Calculated properties

With r²SCAN+D3(BJ), we obtain for K2S3 (space group Cmc21) a cell volume per atom of 26 Å³/atom. In the lab, K2S3 (Cmc21) shows a volume of 27.08 Å³/atom (diffraction).
Calculations on a neutral As vacancy in Al2AsP (space group P-4m2) (32-atom cell) with LAK yield a net μ_spin per cell of 1 Bohr magnetons and a maximum spin magnetic moment on a single atom of 0.050 Bohr magnetons.
With PBE, we obtain for thortveitite (scandium disilicate) a computed direct gap E_g,dir of 4.460 eV.
Calculations on SnGeSi₄ (space group Imm2, orthorhombic) with PET-OMAD-S (machine-learned potential) yield a Debye temperature (elastic) of 376.0 K.
With PBEsol, we obtain for the (110) surface plane of Co₃Fe₂Ni (space group Pmm2, orthorhombic) (4.0-Å-thick slab) a D(E) averaged from about 0.2 eV below to about 0.2 eV above E_F of 1.080 states/eV per atom, a spin polarisation in the vicinity of the Fermi level of -70.65 % and a maximum spin magnetic moment on a single atom of 2.750 Bohr magnetons.
With LDA, we obtain for the (010) surface plane of Mg₅ZnO₆ (space group Cmmm, orthorhombic) (6.3-Å-thick slab) an IP of 4.8 eV.
With rev-vdW-DF2, we obtain for WSSe (space group C2/m) an E_f of -0.8 eV/atom.
With PBE, we obtain for the (101̄0) surface plane of Ti₃CN₂ (space group P3̄m1, trigonal) (10.4-Å-thick slab) a D(E) averaged from about 0.2 eV below to about 0.2 eV above E_F of 0.394 states/eV per atom.
Calculations on In₃Ga₃P₅Sb (space group Pm, monoclinic) with MS2 (remark: doubtful: it includes the strain energy of another functional's geometry) yield an E_f of -0.2 eV/atom.
With PBE, we obtain for the (112̄0) surface plane of ordered Sn₀.₂₅Si₀.₂₅Ge₀.₅ (space group R3m, rhombohedral) (H-terminated 6.3 Å slab) a γ (relative to bulk and molecular H₂) of 0.246 J/m2.
With r²SCAN, we obtain for the (100) surface plane of neighborite (sodium magnesium fluoride) (11.0-Å-thick slab) (remark: doubtful: it includes the strain energy of another functional's geometry) a surface energy of 0.8 J/m2.
Calculations on a neutral B vacancy in BP (space group P63/mmc) (48-atom cell) with LDA (remark: doubtful: the moment doesn't fit the electron count, so bands are partly filled on this k-mesh) yield a computed gap between the highest occupied and lowest unoccupied levels of 0.000 eV.
Calculations on a (10-10) film of ZnTe (about 11 Å thick, with Se for the outermost Te) with HSE06 yield a computed bandgap energy of 2.5 eV.
Calculations on the (110) surface of rock-salt ZrN (space group Fm-3m) (9.6 Å film) with WC yield a WF of 2.6 eV. As measured, ZrN (Fm-3m) has a work function of 3.9 eV.
Calculations on the (112̄0) surface plane of ordered Mg₀.₅Zn₀.₅S (space group R3m, rhombohedral) (5.8-Å-thick slab) with HSE06@PBE yield a computed direct gap E_g,dir of 3.922 eV.
Calculations on substitutional germanium on the bismuth site in sodium bismuthide (space group Fm3̄m, cubic) (on 1 of 8 sublattice sites) with PBEsol yield a net μ_spin per cell of 1.074 Bohr magnetons and a maximum spin magnetic moment on a single atom of 0.217 Bohr magnetons.